Simulation summary

Crystal & Space group & System & Method & Remark & Result & measured \\
\hline
FeAl3 & P42/mnm & (110) surface, no spin & r2SCAN meta-GGA & - & surface energy 1.98 J m⁻² & - \\
TiNb4Mo3 & P4/mmm & (118) surface & r2SCAN meta-GGA & - & surface energy 2.74 J m⁻² & - \\
BeMgTe2 & I-42d & - & HSE06 hybrid DFT & - & theoretical direct gap E_g^dir 2.90 eV; theoretical E_g^SOC 2.62 eV & - \\
MnMoV4 & P4/mmm & - & r2SCAN meta-GGA & - & net magnetic moment μ 0.00 μB/atom & - \\
PdBi2O4 & P4/ncc & - & HSE06 hybrid DFT & - & theoretical VBM–CBM gap 1.47 eV & - \\
BeSnP2 & I-42d & (111) surface & r2SCAN+rVV10 & may be polar & surface energy 1.27 J m⁻² & - \\
TiP-type HfP & P63/mmc & - & r2SCAN meta-GGA & - & crystallographic density D_x 9.68 g/cm³; decomposition energy (negative if stable) -151 meV/atom; cohesive energy E_c 6.31 eV per atom; DOS at the Fermi level 0.27 per eV per atom & density 9.78 g/cm³ (hexagonal, theoretical density) \\
Co5MoTi6 & Immm & - & r2SCAN, for the best-conducting or the mean polarisation & above a zero of ε1 at 0.90 eV that is too damped to count & lowest plasmon energy (best-conducting or mean polarization) 15.38 eV & - \\
Ir3ScB2 & P-62m & - & r2SCAN meta-GGA & - & crystallographic density D_x 13.88 g/cm³; decomposition energy (negative if stable) 56 meV/atom; cohesive energy E_c 6.96 eV per atom; DOS at the Fermi level 0.14 per eV per atom & - \\
MnZnLa2O6 & R-3 & - & r2SCAN meta-GGA & - & crystallographic density D_x 6.96 g/cm³; decomposition energy (negative if stable) -46 meV/atom; cohesive energy E_c 5.86 eV per atom & - \\
rock-salt TiC & - & - & r2SCAN meta-GGA & - & average volume per atom 10.1 Å³/atom & volume 10.13 Å³/atom (diffraction) \\
SnPr3Te2 & C2/c & - & r2SCAN+rVV10, with independent particles & - & film extinction coefficient at 248 nm 1.95; n (film, λ = 248 nm) 2.18 & - \\
Sc6Se5S & C2/m & - & r2SCAN meta-GGA & - & formation enthalpy -1.88 eV per atom & - \\
NiCo2V & R-3m & - & DFT (PBEsol) & - & shear modulus of elasticity 136 GPa; E 344 GPa & - \\
AlGaAg2O4 & P-3m1 & - & Boltzmann equation in r2SCAN & - & relative coherence contribution to the lattice thermal conductivity at 300 K (BTE, r2SCAN) 0.96 %; r2SCAN anisotropy ratio (max/min) of the lattice thermal conductivity κ_L at 300 K 1.07; κ_lat along the lowest-conductivity axis (T = 300 K, r²SCAN) 26.3 W/mK; mode-averaged phonon linewidth normalized by frequency at 300 K with the r2SCAN meta-GGA 1.1 %; direction-averaged lattice contribution to the thermal conductivity at 300 K from Boltzmann transport theory at the r2SCAN level 27.59 W/mK & - \\
ZnCu2SiTe2Se2 & Fmm2 & (111) facet & r2SCAN+rVV10 & - & surface energy 0.52 J m⁻² & - \\